Calculated properties

DFT (PBE) run on Ag3LiCl4 (P-43m, cubic), -1% (001) biaxial strain finished: density = 3.804 g/cm³, mean distance to the nearest neighbour = 2.483 Å, shortest distance from Cl to its first shell of neighbours = 2.404 Å, longest distance from Cl to its first shell of neighbours = 2.615 Å, strain normal to the (001) plane = 1.658 %
revTPSS run on ZnCd5S6 (P3m1, trigonal), biaxially strained by +1% in the (0001) plane, cell otherwise fixed finished: calculated band gap = 1.4 eV
PBE+D3(BJ) run on SnO2 (P63mc, hexagonal) finished: volume = 13 Å³ per atom [measured: SnO2 (P42/mnm): volume = 11.97 Å³/atom (diffraction)]
HSE06+D3(BJ) run on ordered In0.5Ga0.5As (P3m1, trigonal) finished: calculated smallest direct gap = 0.451 eV [measured: In0.5Ga0.5As (alloy, F-43m): band gap = 0.72 eV (polycrystal, 300 K, direct, n = 5e16 to 2.5e18 cm-3, photoconductivity)]